La<sub>6</sub>As<sub>2</sub>SbBi<sub>3</sub> (C2/m) | HISS | theoretical energy band gap 0.00 eV
KGeSb (P3m1) | WC | Voigt–Reuss–Hill shear modulus 16.49 GPa | VRH Young's modulus 41.52 GPa | elastic tensor component C<sub>11</sub> 64.74 GPa | elastic tensor component C<sub>12</sub> 17.28 GPa | elastic tensor component C<sub>13</sub> 16.77 GPa
TaO<sub>2</sub>At (Cmcm) | HISS | theoretical energy band gap 1.16 eV
ferroelectric LiNbO<sub>3</sub> (R3c), (11-20) biaxial strain, ε = +1% | r²SCAN | mean atomic volume 10.7 Å³/atom; vs experimental value: unstrained LiNbO3 (R3c): volume 10.62 Å³/atom (diffraction)
Cd2SnSiAsSb3 (P1) | r²SCAN (remark: doubtful: the gap is so narrow that the bands may be inverted) | directionally averaged hole effective mass (harmonic mean) 0.061 mₑ
L12 NbRu<sub>3</sub> (Pm-3m), -1% strain applied along the [001] axis | PET-OMAD-S (machine-learned potential) (remark: without LO-TO splitting) | highest-frequency Γ mode without LO–TO splitting 217 cm-1
CdI2-type SiS2 (P-3m1), +0.5% uniaxial strain along [11-20] | r2SCAN0 | theoretical minimum direct band gap 3.860 eV
LaYPdZn (F-43m) | r²SCAN | mean atomic volume 23.9 Å³/atom
TiNiSi (P4/nmm) | r²SCAN | mean atomic volume 13.2 Å³/atom; vs experimental value: TiNiSi (Pnma): volume 13.19 Å³/atom (diffraction)
Sc<sub>2</sub>AlC MAX phase | PBEsol | theoretical energy band gap 0.00 eV
stannite Ag<sub>2</sub>ZnSiS<sub>4</sub> | r2SCAN+SOC | E<sub>f</sub> -0.60 eV atom⁻¹
Sc<sub>2</sub>ZnC (P6<sub>3</sub>/mmc) | PET-OMat-S (machine-learned potential) (remark: without LO-TO splitting) | highest-frequency Γ mode without LO–TO splitting 464 cm-1